Pd$_3$Ca$_2$O$_8$ [C2/m, monoclinic] was studied in DFT-r2SCAN, where its calculated least direct gap equals 1.49 eV.
YBiFe2O6 [R3] was studied in DFT-HSE06, where its calculated least direct gap equals 3.27 eV and its calculated band gap with spin-orbit coupling equals 3.00 eV.
K2GaSbBr6 [R3] was studied in DFT-HSE06, where its calculated least direct gap equals 1.36 eV, its calculated band gap with spin-orbit coupling equals 1.06 eV and its calculated least direct gap with spin-orbit coupling equals 1.07 eV.
Within DFT-HSE06, Ga$_2$ZnTe$_2$S$_2$ [C2, monoclinic] is found to have a calculated least direct gap of 1.82 eV, a calculated band gap with spin-orbit coupling of 1.67 eV and a calculated least direct gap with spin-orbit coupling of 1.77 eV.
Within DFT-HSE06, PbSrLi$_2$O$_4$ [I$\bar{4}$2m, tetragonal] is found to have a calculated least direct gap of 3.09 eV, a calculated band gap with spin-orbit coupling of 3.08 eV and a calculated least direct gap with spin-orbit coupling of 3.08 eV.
Within DFT-HSE06, triclinic RuP$_4$ is found to have a calculated least direct gap of 2.13 eV and a calculated band gap with spin-orbit coupling of 1.92 eV. In the lab, it shows a band gap of 0.64 eV (h, triclinic, powder, 400 to 550 K, thermal gap, twice the resistivity activation energy, resistivity vs temperature).
Within DFT-HSE06, BaCu2P2S6 [P-1] is found to have a calculated least direct gap of 3.07 eV and a calculated band gap with spin-orbit coupling of 2.95 eV.
ScBe$_2$RbCl$_8$ [R$\bar{3}$, rhombohedral] was studied in DFT-HSE06, where its calculated least direct gap equals 4.45 eV and its calculated band gap with spin-orbit coupling equals 4.41 eV.
Within DFT-r2SCAN, Pd$_2$AgLiF$_8$ [Cmmm, orthorhombic] is found to have a calculated least direct gap of 0.30 eV.
C5H6N3Br [P-1] was studied in DFT-HSE06, where its calculated least direct gap equals 3.80 eV and its calculated band gap with spin-orbit coupling equals 3.75 eV.
Within DFT-HSE06, MnHgNaCl$_6$ [C2/c, monoclinic] is found to have a calculated least direct gap of 2.06 eV and a calculated band gap with spin-orbit coupling of 1.99 eV.
Within GW (G0W0 from r2SCAN), cristobalite SiO$_2$ [P4$_1$2$_1$2, tetragonal] is found to have a calculated least direct gap of 9.59 eV, a quasiparticle weight at valence top of 0.82 and a quasiparticle weight at conduction bottom of 0.89. As measured, SiO2 (P42/mnm) has an optical gap of 8.75 eV (single crystal, 290 K, optical absorption threshold).
Within DFT-HSE06, MnCdTl$_2$F$_6$ [Fm$\bar{3}$m, cubic] is found to have a calculated least direct gap of 3.49 eV and a calculated band gap with spin-orbit coupling of 3.25 eV.
Within DFT-HSE06, NiTi$_3$Sb$_2$P$_6$O$_{24}$ [R3, rhombohedral] is found to have a calculated least direct gap of 1.89 eV and a calculated band gap with spin-orbit coupling of 1.86 eV.
C$_2$H$_{10}$ClFeN$_6$O$_3$S$_2$ [P$\bar{1}$, triclinic] was studied in r2SCAN+rVV10, where its calculated least direct gap equals 2.22 eV.
Within DFT-HSE06, KCdZnBr5 [C2/c] is found to have a calculated least direct gap of 3.90 eV and a calculated band gap with spin-orbit coupling of 3.81 eV.
CaAg$_2$K$_2$Cl$_6$ [C2/m, monoclinic] was studied in r2SCAN+rVV10, where its calculated least direct gap equals 3.50 eV.
Within DFT-HSE06, MoCuTeO$_6$ [P$\bar{4}$2$_1$m, tetragonal] is found to have a calculated least direct gap of 2.87 eV and a calculated band gap with spin-orbit coupling of 2.78 eV.
Within DFT-HSE06, C$_{20}$H$_{14}$F$_2$O$_3$ [P$\bar{1}$, triclinic] is found to have a calculated least direct gap of 3.96 eV and a calculated band gap with spin-orbit coupling of 3.95 eV.
Within DFT-HSE06, RhCoHf$_2$Sb$_2$ [Pm, monoclinic] is found to have a calculated least direct gap of 1.27 eV, a calculated band gap with spin-orbit coupling of 1.14 eV and a calculated least direct gap with spin-orbit coupling of 1.26 eV.
Within DFT-HSE06, NaBiS$_2$O$_8$ [P2$_1$/m, monoclinic] is found to have a calculated least direct gap of 6.03 eV, a calculated band gap with spin-orbit coupling of 4.77 eV and a calculated least direct gap with spin-orbit coupling of 4.77 eV.
CdCuAg$_2$Cl$_6$ [P1, triclinic] was studied in r2SCAN+U, where its calculated least direct gap equals 0.67 eV.
HgLuFrS$_3$ [Cmcm, orthorhombic] was studied in r2SCAN+rVV10, where its calculated least direct gap equals 2.31 eV, its calculated band gap with spin-orbit coupling equals 2.29 eV and its calculated least direct gap with spin-orbit coupling equals 2.29 eV.
Within DFT-HSE06, Nd2ONCl [P3m1] (remark: 4f levels left out) is found to have a calculated least direct gap of 3.56 eV.
Pa2TeO8 [C2/m] was studied in DFT-HSE06, where its calculated least direct gap equals 4.09 eV, its calculated band gap with spin-orbit coupling equals 3.73 eV and its calculated least direct gap with spin-orbit coupling equals 4.06 eV.
Within DFT-HSE06, WCoBaO$_6$ [C2, monoclinic] is found to have a calculated least direct gap of 3.19 eV and a calculated band gap with spin-orbit coupling of 3.10 eV.
Zn$_2$SrAs$_2$ [Pnma, orthorhombic] was studied in DFT-HSE06, where its calculated least direct gap equals 1.11 eV and its calculated band gap with spin-orbit coupling equals 1.02 eV.
Within DFT-HSE06, C$_{12}$H$_{20}$N$_{14}$Ni [P$\bar{1}$, triclinic] is found to have a calculated least direct gap of 3.31 eV.
Sc$_3$EuS$_6$ [P2$_1$/m, monoclinic] was studied in DFT-HSE06, where its calculated least direct gap equals 0.08 eV.
Within DFT-HSE06, NaTlSe$_2$O$_8$ [C2/m, monoclinic] is found to have a calculated least direct gap of 3.43 eV, a calculated band gap with spin-orbit coupling of 3.30 eV and a calculated least direct gap with spin-orbit coupling of 3.44 eV.
PaCs$_2$OCl$_5$ [I4mm, tetragonal] was studied in DFT-HSE06, where its calculated least direct gap equals 5.26 eV, its calculated band gap with spin-orbit coupling equals 4.95 eV and its calculated least direct gap with spin-orbit coupling equals 4.96 eV.
Within DFT-HSE06, CoCs$_3$O$_3$ [Cmcm, orthorhombic] is found to have a calculated least direct gap of 3.53 eV.